Within MACE-MPA-0 (machine-learned potential), hexagonal MgSc2C2 [P-6m2] ((0001)-plane biaxial strain: -1%) is found to have a volume of 14.9 Å³/atom. Experimentally, unstrained Si3N4 (P31c) has a volume of 10.49 Å³/atom (diffraction). α-Si3N4 [P31c] ((0001)-plane biaxial strain: -0.75%) was studied in GFN1-xTB (tight binding), where its volume equals 11.3 Å³/atom. Within r2SCAN meta-GGA, orthorhombic Ge5Si3 [Pmm2] is found to have a volume of 21.7 Å³/atom. Hf2ZrTiS8 [P-42m] (at 10 GPa) was studied in MACE-MPA-0 (machine-learned potential), where its volume equals 18.6 Å³/atom. Within MACE-MPA-0 (machine-learned potential), LaYTi2O6 [P4/mmm] (at 6 GPa) is found to have a volume of 11.8 Å³/atom. rhombohedral Li2GeCrS6 [R3] was studied in DFT (PBEsol), where its volume equals 17.5 Å³/atom. Measurements on unstrained Al2Cu (I4/mcm) find a volume of 14.96 Å³/atom (diffraction). trigonal Al2Cu [P-3m1] ((11-20)-plane biaxial strain: +1.5%) was studied in PET-OMat-S (machine-learned potential), where its volume equals 14.9 Å³/atom. orthorhombic SnPbZrNbO6 [Imm2] was studied in r2SCAN meta-GGA, where its volume equals 14.1 Å³/atom. In experiments on SnO (P4/nmm), the volume is 17.46 Å³/atom (diffraction). alpha-SnO [P4/nmm] was studied in rev-vdW-DF2, where its volume equals 17.9 Å³/atom. monoclinic Ti4Mo4C5 [Cm] ((010)-plane biaxial strain: -1%) was studied in PET-OMAD-S (machine-learned potential), where its volume equals 11.6 Å³/atom. cubic In2Bi [Fd-3m] was studied in DFT (PBE), where its volume equals 29.7 Å³/atom. As measured, VSi2 (P6222) has a volume of 12.82 Å³/atom (diffraction). C40 VSi2 [P6222] was studied in DFT (PBEsol), where its volume equals 12.4 Å³/atom. rhombohedral Mg2TiSiO6 [R3] was studied in r2SCAN+rVV10, where its volume equals 9.4 Å³/atom. Within PBE+D3(BJ), tetragonal MgSnO2 [P4/nmm] is found to have a volume of 14.5 Å³/atom. Measurements on Co3O4 (Fd-3m) find a volume of 9.37 Å³/atom (diffraction). Within SevenNet-l3i5 (machine-learned potential), cubic Co3O4 [Fd-3m] (remark: not the ground state) is found to have a volume of 9.7 Å³/atom. Within PET-OMat-S (machine-learned potential), monoclinic YGa3N4 [Pc] is found to have a volume of 13.2 Å³/atom.